At the DFT (PBEsol) level, Al2NiPt (space group P4/mmm, tetragonal) (+3.38% shear strain between [010] and [001]) shows an average nearest-neighbor distance of 2.508 Å, a minimum first-shell coordination distance d_min of Ni of 2.476 Å and a maximum first-shell bond length around nickel of 2.533 Å.
At the DFT (PBE) level, AlZn6Sb (space group R-3m, rhombohedral) shows a mean atomic volume of 18.2 Å³ per atom.
When Si0.5Ge0.5 (alloy, amorphous) is measured, the optical gap is 1.43 eV (film, hydrogenated a-Si,Ge:H, about 50 at.% Ge, magnetron sputtered, Tauc plot). At the DFT (PBEsol) level, SiGe (space group R-3m, rhombohedral) shows a theoretical band gap E_g of 0.32 eV.
According to optB88-vdW, AlHf6SiC4 (space group P-6m2, hexagonal) has a density of states within about 0.4 eV of the Fermi energy of 0.251 states/eV per atom.
Measurements on unstrained ZnSe (F-43m) find a static permittivity of 9.1 (unclamped). According to DFT (PBEsol), 2H-zinc monoselenide (+0.75% biaxial strain in the (0001) plane) (remark: doubtful) has a static dielectric constant ε_0 of 10.1.
At the DFT (PBE) level, VBaSe3 (space group P63/mmc, hexagonal) (spins ferromagnetic) shows a density of states within about 0.2 eV of the Fermi energy of 0.802 states/eV per atom, a spin polarization near the Fermi level of 69.75 % and a highest spin magnetic moment among all atomic sites of 1.262 Bohr magnetons.
At the MACE-MPA-0 (machine-learned potential) level, GaSiGe2 (space group P2, monoclinic) shows a mean atomic volume of 18.2 Å³ per atom.
At the DFT (PBEsol) level, In4N3P (space group P3m1, trigonal) shows a calculated density of 6.273 g cm⁻³, an average nearest-neighbor distance of 2.203 Å, a unit cell dimension a of 3.660 Å, a cell length c of 12.15 Å and a mean distance between the In site and its first-shell neighbors of 2.193 Å.
Experiment gives LaScO3 (Pnma) a volume of 13.31 Å³/atom (diffraction). According to DFT-LDA, orthorhombic LaScO3 (space group Pnma) has a mean atomic volume of 12.8 Å³ per atom.
At the DFT (PBEsol) level, NaCl-type sodium hydride (-1.5% biaxial strain in the (001) plane) shows a static dielectric constant ε_0 of 9.3.
According to PET-OMat-S (machine-learned potential), Tl3SbI6 (space group Fm-3m, cubic) (at 6 GPa) has a mean atomic volume of 38.4 Å³ per atom.
At the MACE-MPA-0 (machine-learned potential) level, SnAl2SrO6 (space group R32, rhombohedral) shows a min. optical phonon freq. at Γ (imag. as negative) of -230.0 1/cm.
According to CHGNet 0.3.0 (machine-learned potential), CuInAl (space group Amm2) (+1% uniaxial strain along [100]) (remark: doubtful: it relaxed to a cell whose proportions differ from the given one's by over 8%) has a strain energy per atom of 0.144 meV per atom and a uniaxial normal stress (compression negative) of 0.260 GPa.
According to DFT (PBE), Sn2Cu3Ag3 (space group Pm, monoclinic) (+3% uniaxial strain along [100], other dimensions held) (remark: doubtful: the k-mesh, or the interpolation on it, may be too coarse) has a density of states within about 0.2 eV of the Fermi energy of 0.278 states/eV per atom.
According to rSCAN, NbV4C3 (space group P63/mmc) (at 5 GPa) has a density of states within about 0.4 eV of the Fermi energy of 0.592 states/eV per atom.
According to DFT (PBEsol), Cu4AuPd3 (space group Pmm2, orthorhombic) (-1% uniaxial strain along [001]) (remark: doubtful) has a strain averaged over the two transverse directions of 0.357 %.
In the lab, Mn2Ca3O7 (Cmcm) shows a = 19.37, b = 5.27, c = 5.27 Å (diffraction, on the paper's own axes). At the DFT (PBEsol) level, Mn2Ca3O7 (space group Cmcm, orthorhombic) (-3.6% biaxial strain in the (001) plane) shows a unit cell dimension a of 18.27 Å, a b of 5.131 Å, a cell length c of 5.360 Å, a calculated density of 4.523 g cm⁻³, an average nearest-neighbor distance of 1.935 Å and a minimum first-shell coordination distance d_min of Mn of 1.827 Å.
According to SCAN, MoWN2 (space group P-6m2, hexagonal) (P-6m2 order with 6% unlike pairs) (remark: doubtful: it includes the strain energy of another functional's geometry) has a configurational energy relative to the ordered P-6m2 structure containing 12% unlike pairs of 2.151 meV per atom.
According to DFT (PBE), Ru3Mo2 (space group R-3m, rhombohedral) has a mean atomic volume of 14.7 Å³ per atom.
According to DFT (PBEsol), Mg2PbSeTe2 (space group Imm2, orthorhombic) (+2% uniaxial strain along [010]) has a theoretical direct gap E_g,dir of 1.577 eV.
According to MACE-MPA-0 (machine-learned potential), SnSiO4 (space group P-3m1, trigonal) has an elastic modulus C44 of 3.58 GPa and a ν_H of 0.425.
At the DFT (PBEsol) level, MoGeSi (space group Pnma) (-1.2% biaxial strain in the (001) plane) shows a maximum first-shell bond length around germanium of 2.945 Å and an out-of-plane strain ε_⊥ for the (001) orientation of 0.596 %.
At the GFN1-xTB (tight binding) level, GeSi3C4 (space group P3m1) (on the lattice of PbSi3C4) shows an elastic modulus C33 of 309.3 GPa and an elastic modulus C44 of 99.62 GPa.
According to PBE+D3, Al3Sb2P (space group Cmc21, orthorhombic) has a theoretical direct gap E_g,dir of 1.382 eV.